Calculated properties

When NbSe2 (P63/mmc) is measured, the work function is 5.9 eV. With r2SCAN+rVV10, we obtain for the (0001) surface of 2H-NbSe2 (P63/mmc) a work function of 5.6 eV.